Calculated properties

| Formula | Space group | System | expt. | Method | V/N [Å³ per atom] |
|---|---|---|---|---|---|
| Ga | Cmce | - | volume = 19.59 Å³/atom (diffraction) | GGA-PBEsol | 19.1 |
| B3 beryllium telluride | - | -0.5% uniaxial strain along [111] | - | CHGNet 0.3.0+D3(BJ) (machine-learned potential) | 21.7 |
| MoIr₃ | No. 187 | - | MoIr3 (P63/mmc): volume = 14.29 Å³/atom (diffraction) | r²SCAN | 14.5 |
| D022 niobium trialuminide | No. 139 | +1% uniaxial strain along [110] | - | GGA-PBE | 16.2 |